| compound | symmetry | system | method | remark | result | lab value |
|---|---|---|---|---|---|---|
| Ni4Ag4Ge | I4/mmm, tetragonal | - | DFT (PBEsol) | - | bulk modulus B 151 GPa | - |
| Sr3La2O5Te | P4/mmm, tetragonal | - | evGW0@PBEsol | - | calculated band gap 1.97 eV | - |
| CaFe2Si2 | Fmmm | - | BEEF-vdW | - | electronic density of states near the Fermi level (within about 0.4 eV) 0.850 states/eV per atom; spin polarisation of the electronic states near the Fermi level -45.04 %; largest local magnetic moment (spin contribution) 0.961 Bohr magnetons | - |
| Er2CuAu | Fm-3m, cubic | - | PET-OMat-S (machine-learned potential) | without LO-TO splitting | top zone-centre optical mode 114 cm⁻¹ | - |
| Sn2Si7C | R3m, rhombohedral | - | MACE-MPA-0 (machine-learned potential) | - | volume 21.1 Å^3/atom | - |
| Mg2PtAl | P63/mmc, hexagonal | - | HISS | - | calculated band gap 0.00 eV | - |
| LaAlPAs | R3m | - | rev-vdW-DF2 | - | lowest q = 0 optical phonon frequency ν_opt (minus sign if imaginary) -35.28 cm⁻¹ | - |
| VMoO5 | P4/n, tetragonal | - | BEEF-vdW | doubtful: it relaxed to a cell whose proportions differ from the given one's by over 8% | magnetic moment 0.14 Bohr magnetons per atom | - |
| InAlN2 | I-42d, tetragonal | -1.5% [001] uniaxial strain, lateral dimensions fixed | DFT (r2SCAN) | - | energy relative to the unstrained structure 2.245 meV per atom; uniaxial stress (+ tensile, − compressive) -3.453 GPa | - |
| wurtzite ZnS | P63mc | at 4 GPa | DFT (PBEsol) | - | volume 18.4 Å^3/atom | ZnS (P63mc) at ambient pressure: volume = 19.81 Å³/atom (diffraction) |
| NaIrS2 | R-3m, rhombohedral | - | DFT (r2SCAN) | - | electron effective mass m* 0.39 m0 | - |
| LiAgSO4 | I-4, tetragonal | - | DFT (PBEsol) | - | bulk modulus B 48 GPa | - |
| YSc2GaN4 | Cmmm, orthorhombic | - | r²SCANh | - | calculated band gap 1.54 eV | - |
| NbS2 | R-3m, rhombohedral | at a pressure of 1 GPa | r²SCAN+rVV10 | - | electronic density of states near the Fermi level (within about 0.2 eV) 0.606 states/eV per atom; avg. Fermi velocity vF 4.440 10⁵ m/s | - |
| PdAgO2 | Pmmm, orthorhombic | - | hybrid DFT (HSE06) | - | lowest q = 0 optical phonon frequency ν_opt (minus sign if imaginary) 122.7 cm⁻¹ | - |
| LaScRh | P4/nmm | - | HSE12 | - | electronic density of states near the Fermi level (within about 0.2 eV) 0.852 states/eV per atom | - |